Computed values

tetragonal Nd<sub>5</sub>Pd<sub>2</sub>Bi (102) surface (space group #140) by r2SCAN → workfunction 3.03 eV
monoclinic KIn<sub>2</sub>Sb<sub>2</sub> (space group #12) by r2SCAN+rVV10 → atomic volume 33.7 A^3/atom
hexagonal gadolinium indate by r2SCAN → bulk elastic modulus 154 GPa
Ag2ZnSnTe4 (space group I-4) by r2SCAN+rVV10 → atomic volume 31.6 A^3/atom
rhombohedral lanthanum tungsten nitride (11-20) surface by HSE06, as a correction to r2SCAN+rVV10 (remark: about 0.9 eV less on a face of like energy) → HSE06 ionisation potential (IP) 5.85 eV, electron affinity χ of the lowest-energy surface calculated with HSE06 3.93 eV
tetragonal DyPdIn<sub>5</sub> (space group #123) by r2SCAN → shear modulus of elasticity 29 GPa, Young's modulus (Y) 76 GPa
hexagonal SrRh<sub>6</sub>Si<sub>3</sub>As (space group #187) by r2SCAN → formation energy from the elements -0.81 eV/atom
monoclinic Ba<sub>8</sub>NiNb<sub>7</sub>O<sub>28</sub> (space group #8) by r2SCAN → formation energy from the elements -2.85 eV/atom
monoclinic Bi<sub>2</sub>AsS<sub>2</sub> (space group #12) by r2SCAN+D4 → crystal elongation from the Wulff construction 1.02, flatness of the equilibrium crystal shape 1.79, proportion of the equilibrium particle surface occupied by the dominant facet type 40 %, average surface energy of the equilibrium crystal shape 0.45 J/m^2, 5 nm particle formation energy -0.196 eV/atom, sphericity of the equilibrium crystal shape 0.86
rhombohedral Mg<sub>16</sub>Zr<sub>32</sub>BN<sub>15</sub> (space group #166), spin-paired calculation by r2SCAN → density 5.04 g/cm^3, crystal binding energy relative to isolated atoms 5.43 eV/atom, total DOS at the Fermi energy 0.622 per eV per atom
hexagonal Cr<sub>47</sub>C<sub>48</sub>Sb (space group #189) by r2SCAN → atomic volume 8.3 A^3/atom
monoclinic Cu<sub>2</sub>HgGeTe<sub>3</sub>Se (111) surface (space group #8) by r2SCAN+rVV10 → surface formation energy 0.49 J/m^2
Ti4SnO10 (space group P-1) by HSE06 → calculated bandgap energy 3.46 eV
ZnAlSbTe (space group R3m), (11-20) surface by band alignment (HSE06, as a correction to r2SCAN+rVV10) → limiting carrier injection barrier from rutile TiO<sub>2</sub> (HSE06) -3.03 eV, energy barrier for hole transfer from rutile-phase TiO<sub>2</sub> calculated with HSE06 -3.03 eV, electron barrier height Φ<sub>e</sub> from rutile-phase TiO<sub>2</sub> at the lowest-energy face calculated with HSE06 1.79 eV
iridarsenite (iridium diarsenide) by r2SCAN+rVV10 → atomic volume 17.5 A^3/atom; vs expt.: volume = 17.34 Å³/atom (diffraction)
tetragonal Co<sub>4</sub>Be<sub>3</sub>Ge (112) surface (space group #123) by r2SCAN (remark: on (112), next to Co) → r2SCAN NH<sub>3</sub>* dissociation barrier 0.89 eV, r2SCAN TS energy for NH<sub>3</sub> dissociation relative to the gas-phase molecule and clean surface -0.113 eV
hexagonal Nb<sub>3</sub>S<sub>4</sub> (11-20) surface (space group #176) by r2SCAN+rVV10 → workfunction 4.75 eV
ilmenite magnesium metastannate by r2SCAN+rVV10 → interband spacing to the next-higher band at the electron band edge 3.30 eV, minimum splitting between the top two valence bands near the VBM 0.01 eV, hole effective mass in the lightest direction 2.46 m0, effective hole mass m<sub>h</sub>* along the direction of largest mass 3.18 m0, depth of the highest opposite-spin valence state below the valence band maximum 0.00 eV, energy separation between the highest and second-highest valence bands at the VBM k-point 0.17 eV
monoclinic ordered RbNa<sub>2</sub>SbTe<sub>0.125</sub>Se<sub>3.875</sub> (010) surface (space group #8) by r2SCAN → surface formation energy 0.30 J/m^2
wurtzite indium arsenide (space group #186) by G0W0 with spin-orbit coupling → calculated bandgap energy 0.52 eV; vs expt.: InAs (wurtzite, P63mc): band gap = 0.44 eV (nanostructure, 300 K, polarized photocurrent spectroscopy)
Na2TiOS2 (space group P21/c) by HSE06 → calculated bandgap energy 3.66 eV
wurtzite MgS (space group P63mc) by r2SCAN+rVV10 → shear modulus of elasticity 20 GPa, Young's modulus (Y) 55 GPa
Bi4TeS5 (space group C2/m) by r2SCAN+rVV10 → shear modulus of elasticity 16 GPa, Young's modulus (Y) 41 GPa
trigonal Zr<sub>2</sub>N (0001) surface (space group #164) by r2SCAN → workfunction 4.22 eV